Computed values

Ag3In2GaO6 (C2/m); PET-OMAD-S (machine-learned potential); transverse speed of sound in a polycrystal 2.225 km/s; elastic Debye temperature 312.2 K
ScCoNiB2 (I-4m2); HSE06; bulk modulus 218 GPa
Li2LaGaO4 (I-42m); GAM; hole mass (harmonic mean over directions) 1.682 m_e; shear modulus (Hill average) 40.95 GPa; Young's modulus (Hill average) 105.9 GPa; elastic constant C11 199.8 GPa; elastic constant C12 65.73 GPa
antifluorite K2S; WC; volume 32.8 Å³/atom [experiment: volume = 33.65 Å³/atom (diffraction)]
Cu2GeSeTe2 (Cmc2_1, orthorhombic); PET-OMat-S (machine-learned potential); volume 25.8 Å³/atom
Nb5Bi (Cmmm, orthorhombic); r2SCAN+D3(BJ)-ATM; volume 18.8 Å³/atom
Mo2AlSb3 (P-4m2, tetragonal); HSE06 (remark: doubtful: it includes the strain energy of another functional's geometry); formation energy -0.01 eV/atom
ordered Zr0.5Ti0.5SeTe (P3m1, trigonal); rVV10; elastic constant C33 39.52 GPa; elastic constant C44 11.47 GPa; Poisson's ratio (Hill average) 0.256
Tl2SCl6 (Immm, orthorhombic), in the K2SCl6 lattice; HSE06 (remark: without LO-TO splitting); highest zone-center phonon 339 cm-1
FeRhCoSi (F-43m, cubic), uniaxial [001] strain of +1%; PBEsol; magnetic moment 1.18 μB/atom
Ni3In2Sn (P6/mmm, hexagonal); MACE-MPA-0 (machine-learned potential) (remark: without LO-TO splitting); highest zone-center phonon 224 cm-1
Ga3AlAsBi3 (Pmm2), on the lattice of Ga3AlAsSb3; PBEsol; density of states within about 0.2 eV of the Fermi level 0.035 states/eV per atom